Simulation summary

- orthorhombic YScGe₂ (Pmc2₁): r2SCAN+SOC (remark: doubtful: it includes the strain energy of another functional's geometry) formation energy from the elements -0.92 eV atom⁻¹
- monoclinic In₂Al₆As₆BiSb (Cm): r²SCAN formation energy from the elements -0.39 eV atom⁻¹
- monoclinic Pt₅Ge (C2/m): BEEF-vdW (remark: doubtful: it includes the strain energy of another functional's geometry) formation energy from the elements -0.17 eV atom⁻¹
- Ca3HfZr2N6 (C2/m): PET-OMat-S (machine-learned potential) formation energy from the elements -1.61 eV atom⁻¹
- monoclinic TiTe₃ (P2₁/m): r2SCAN+D3(BJ) formation energy from the elements -0.58 eV atom⁻¹
- InGeS3 (P-31m), sheet, 1 layer: r2SCAN+D3(BJ)-ATM formation energy from the elements -0.59 eV atom⁻¹
- orthorhombic CuHg₂AlTe₄ (Pmn2₁): HSE formation energy from the elements -0.39 eV atom⁻¹
- hexagonal PdNi₅ (P6̄m2): r²SCAN formation energy from the elements 0.11 eV atom⁻¹
- monoclinic Sr₃In₄Ge₂ (C2/m): PET-OMAD-S (machine-learned potential) formation energy from the elements -0.49 eV atom⁻¹
- monoclinic Mg₂Sn₂GeO₈ (C2): WC formation energy from the elements -2.06 eV atom⁻¹
- orthorhombic NiYb (Pnma): r²SCAN formation energy from the elements -0.31 eV atom⁻¹ [expt.: formation enthalpy -56 kJ/mol (direct reaction calorimetry)]
- tetragonal VCr₈ (I4/mmm): TM (remark: doubtful: it includes the strain energy of another functional's geometry) formation energy from the elements 0.00 eV atom⁻¹
- hexagonal HfZr₆In (P6̄m2): HSE (remark: doubtful: it includes the strain energy of another functional's geometry) formation energy from the elements -0.10 eV atom⁻¹
- cubic CsRb₂CrF₆ (Fm3̄m): r2SCAN+rVV10 formation energy from the elements -3.10 eV atom⁻¹
- hexagonal Au₂Sb (P6₃/mmc): HSE (remark: doubtful: it includes the strain energy of another functional's geometry) formation energy from the elements 0.06 eV atom⁻¹
- rhombohedral VW₈Mo₄ (R3̄m): PET-OMAD-S (machine-learned potential) formation energy from the elements -0.03 eV atom⁻¹